Computed values

HfSn4S9Se, neutral V(S) center (site 2 of 9) in a sheet, simulation box of 30 atoms; N12-SX; calculated widest gap near the Fermi level 0.999 eV; calculated gap between filled and empty levels 0.999 eV
scheelite-type YVO4 in I41/a, La substituting for V, 1 in 4; HSE06 hybrid DFT (remark: doubtful); calculated widest gap near the Fermi level 2.409 eV; vs experimental value: undoped YVO4 (I41/amd): band gap = 3.5 eV
Zn2In3AlO8 in R-3m, neutral O(i) center, simulation box of 28 atoms; HSE06 hybrid DFT; calculated widest gap near the Fermi level 2.908 eV; calculated gap between filled and empty levels 2.908 eV
Cs4HF3 in Pm-3m; vdW-DF3-opt1; calculated widest gap near the Fermi level 2.579 eV; calculated gap between filled and empty levels 2.579 eV
CuZn2AlS4 in I-42m, Ge(Al) center, 1/5 substitution; r2SCAN+rVV10; calculated widest gap near the Fermi level 0.830 eV; calculated gap between filled and empty levels 0.179 eV
tetragonal barium tungstate, Ru(W) center, 1/8 substitution; HISS; calculated widest gap near the Fermi level 3.457 eV; calculated gap between filled and empty levels 3.457 eV; net spin moment of the cell 2 μB; largest spin moment on one atom 1.003 μB
chalcopyrite silver aluminum sulfide, Mo(Ag) center, 1/8 substitution; HSE06 hybrid DFT; calculated widest gap near the Fermi level 1.008 eV; calculated gap between filled and empty levels 1.008 eV; net spin moment of the cell 5 μB; largest spin moment on one atom 3.365 μB; vs experimental value: undoped AgAlS2 (I-42d): band gap = 3.13 eV (single crystal, room-temperature gap)
MgTa2S4 in Imm2, neutral S(Mg) center, simulation box of 35 atoms; HSE06 hybrid DFT; calculated widest gap near the Fermi level 0.931 eV; calculated gap between filled and empty levels 0.000 eV
Al4GaB7P12 in P3m1, middle pair; HSE06 hybrid DFT; calculated widest gap near the Fermi level 0.865 eV; calculated gap between filled and empty levels 0.865 eV
Sc2C3N6 in C2/m; r2SCAN+rVV10; calculated widest gap near the Fermi level 2.013 eV; calculated gap between filled and empty levels 2.013 eV
LiZn2GaO4 in I-42m; DD-r2SCANH; calculated widest gap near the Fermi level 4.898 eV; calculated gap between filled and empty levels 4.898 eV
Mg2Zn4S5N in Cm, dopants on nearby sites; HSE06 hybrid DFT; calculated widest gap near the Fermi level 2.959 eV; calculated gap between filled and empty levels 0.000 eV
ordered Cd0.6Hg0.4Se in Cm, P(Se) center (site 3 of 5), 1/15 substitution; HSE06 hybrid DFT; calculated widest gap near the Fermi level 0.764 eV; calculated gap between filled and empty levels 0.000 eV
beryllium diphosphide in C2/c, Au(P) center (site 4 of 5), 1/32 substitution; HSE06 hybrid DFT; calculated widest gap near the Fermi level 1.249 eV; calculated gap between filled and empty levels 1.249 eV
Sr2MoO5 in C2/m, vanadium replacing Mo, 1/4 substitution; GGA-PBEsol; calculated widest gap near the Fermi level 2.748 eV; calculated gap between filled and empty levels 0.000 eV
kesterite-type copper zinc germanium sulfide; r2SCAN meta-GGA; calculated widest gap near the Fermi level 1.036 eV; calculated gap between filled and empty levels 1.036 eV; vs experimental value: band gap = 2.25 eV (single crystal, spectroscopic ellipsometry at room temperature)
MgCdZn4O6 in P3; HISS; calculated widest gap near the Fermi level 3.466 eV; calculated gap between filled and empty levels 3.466 eV
Ag6Mo2O7F3Cl in P3m1; evGW0@r2SCAN; calculated widest gap near the Fermi level 3.034 eV; calculated gap between filled and empty levels 3.034 eV
ordered Sn0.25Si0.25Ge0.5 in Cm; HSE06 hybrid DFT; calculated widest gap near the Fermi level 0.633 eV; calculated gap between filled and empty levels 0.633 eV
NaPdPS4 in Fmmm, neutral Pd(i) center, simulation box of 28 atoms; r2SCAN meta-GGA; calculated widest gap near the Fermi level 1.308 eV; calculated gap between filled and empty levels 0.127 eV
Sc5Al3N8 in P2/m; HISS; calculated widest gap near the Fermi level 2.100 eV; calculated gap between filled and empty levels 2.100 eV
wurtzite CdSe in P63mc, Cr substituting for Cd, 1 in 18; HSE06 hybrid DFT (remark: doubtful); calculated widest gap near the Fermi level 1.152 eV; calculated gap between filled and empty levels 1.152 eV; vs experimental value: undoped CdSe (α, P63mc): band gap = 1.74 eV (298 K)
double perovskite barium indium tantalate, Sr(Ba) center, 1/8 substitution; vdW-DF3-opt2; calculated widest gap near the Fermi level 4.320 eV; calculated gap between filled and empty levels 4.320 eV
Bi2OS2 in Ibam, Mg(Bi) center, 1/12 substitution; HSE06 hybrid DFT; calculated widest gap near the Fermi level 1.692 eV; calculated gap between filled and empty levels 0.000 eV; vs experimental value: Bi2OS2 (P4/nmm): optical gap = 0.99 eV (from a Tauc plot that assumes a direct transition, at an unstated temperature, by diffuse reflectance, on a powder)
In3GaAl4P8 in P3m1, B(Al) center (site 2 of 4), 1/12 substitution; GGA-PBEsol; calculated widest gap near the Fermi level 0.668 eV; calculated gap between filled and empty levels 0.668 eV
ordered Ga0.75Al0.25P in C222_1, Pb(Al) center, 1/8 substitution; TASK; calculated widest gap near the Fermi level 1.488 eV; calculated gap between filled and empty levels 0.000 eV
Sc2ZnO4 in Fd-3m, S(O) center, doped with 3.12% sulfur; HSE06 hybrid DFT; calculated widest gap near the Fermi level 4.029 eV; calculated gap between filled and empty levels 4.029 eV
Rb2CaCdF6 in Fm-3m; MN15-L; calculated widest gap near the Fermi level 5.611 eV; calculated gap between filled and empty levels 5.611 eV
Bi3AsS6 in Cmc21; r2SCAN0; calculated widest gap near the Fermi level 2.821 eV; calculated gap between filled and empty levels 2.821 eV
wolframite-type gallium tantalate, H(O) center (next to 2 Ga and 1 Ta), 1/16 substitution; M05; calculated widest gap near the Fermi level 3.625 eV; calculated gap between filled and empty levels 2.134 eV; net spin moment of the cell 1 μB; largest spin moment on one atom 0.560 μB; vs experimental value: undoped GaTaO4 (P2/c): band gap = 4.61 eV (powder, diffuse reflectance)
NiIn2GeO6 in R3, neutral Ge(Ni) center, simulation box of 40 atoms; HSE06 hybrid DFT; calculated widest gap near the Fermi level 1.841 eV; calculated gap between filled and empty levels 1.841 eV; net spin moment of the cell 6 μB; largest spin moment on one atom 1.744 μB
geikielite (magnesium titanate) in R-3; r2SCAN0; calculated widest gap near the Fermi level 6.420 eV; calculated gap between filled and empty levels 6.420 eV; vs experimental value: band gap = 3.7 eV (geikielite)